## MgRh3V2 (space group P4/mmm, #123)
PET-OMat-S (machine-learned potential) results
cell volume per atom: 14.3 A^3/atom

## C2ClNO (space group P-1, #2), at 1.5 GPa
SCAN+rVV10 results
cell volume per atom: 14.7 A^3/atom

## KNaSe (space group P4/nmm, #129)
vdW-DF-cx results
cell volume per atom: 30.3 A^3/atom
lab value: KNaSe (Pnma): volume 28.00 Å³/atom (diffraction)

## GaO2Pd (space group R-3m, #166)
PBEsol results
cell volume per atom: 11.2 A^3/atom

## Hf3Se8Ti (space group P1, #1)
r2SCAN results
cell volume per atom: 22.8 A^3/atom

## Nb2O8Pb3 (space group R-3m, #166)
PBEsol results
cell volume per atom: 15.9 A^3/atom

## Sr2SnAgN (space group P4/mmm)
HSE03 results
cell volume per atom: 24.9 A^3/atom

## NiAs-type niobium monosulfide, +2% uniaxial strain along [1-100]
MACE-MPA-0 (machine-learned potential) results
cell volume per atom: 15.8 A^3/atom
lab value: unstrained NbS (P63/mmc): volume 15.42 Å³/atom (diffraction)

## vanadium aluminum carbide MAX phase, -1% uniaxial strain along [11-20]
r2SCAN+D3(BJ)-ATM results
cell volume per atom: 11.6 A^3/atom

## NZr2 (space group P-3m1, #164)
HSE06 results
cell volume per atom: 16.3 A^3/atom

## Ag2Ba2OS3 (space group Fmmm, #69)
PBEsol results
cell volume per atom: 23.1 A^3/atom

## LaSrMg4 (space group F-43m)
SCAN results
cell volume per atom: 29.6 A^3/atom

## MgO6Sc2Sn (space group R3, #146)
MACE-MPA-0 (machine-learned potential) results
cell volume per atom: 11.9 A^3/atom

## Al2B2GaN5 (space group R3m, #160), -0.75% biaxial strain in the (0001) plane
r2SCAN results
cell volume per atom: 8.7 A^3/atom

## Al2As5Bi2In5 (space group R3m, #160)
PBEsol results
cell volume per atom: 29.2 A^3/atom

## AuTa8 (space group I4/mmm, #139)
EAM (force field) results
cell volume per atom: 18.2 A^3/atom

## Ge4SSeTe2 (space group R3m), at 3 GPa
PBEsol results
cell volume per atom: 22.0 A^3/atom

## Ni4GaAlSn2 (space group Pmmm)
PBEsol results
cell volume per atom: 13.6 A^3/atom

## ditungsten nitride (space group P63/mmc, #194), -0.8% biaxial strain in the (0001) plane
PET-OMAD-S (machine-learned potential) results
cell volume per atom: 11.8 A^3/atom

## CoNiRu2Y8 (space group P422, #89)
BLYP results
cell volume per atom: 25.0 A^3/atom

## NiPt3Ta6 (space group Amm2, #38)
optB86b-vdW results
cell volume per atom: 16.5 A^3/atom

## indium vanadate (space group I41/a, #88)
optB86b-vdW results
cell volume per atom: 11.1 A^3/atom
lab value: InVO4 (Cmcm): volume 13.53 Å³/atom (diffraction)

## CoDySi (space group P4/nmm, #129)
MS0 results
cell volume per atom: 17.1 A^3/atom
lab value: CoDySi (Pnma): volume 16.86 Å³/atom (diffraction)

## Al2In4N5Sb (space group P3m1, #156)
r2SCAN results
cell volume per atom: 16.4 A^3/atom

## C2LiO2 (space group C2/m, #12)
r2SCAN results
cell volume per atom: 11.0 A^3/atom

## lithium stannate (space group Cmmm, #65)
rigid-ion Morse (force field) results
cell volume per atom: 10.4 A^3/atom

## NPSc2 (space group R-3m, #166)
MACE-MPA-0 (machine-learned potential) results
cell volume per atom: 14.9 A^3/atom

## CsKS (space group F-43m, #216)
PBEsol results
cell volume per atom: 38.2 A^3/atom

## As4GePb2Sn (space group I-4, #82)
r2SCAN results
cell volume per atom: 28.5 A^3/atom

## BaCa3O4 (space group Pm-3m)
rigid-ion Morse (force field) results
cell volume per atom: 15.5 A^3/atom

## Ge5SSe2Te2 (space group R3m, #160), -1% biaxial strain in the (0001) plane
PBEsol results
cell volume per atom: 22.8 A^3/atom

## NbTa5Ti2 (space group I4/mmm, #139)
r2SCAN results
cell volume per atom: 17.8 A^3/atom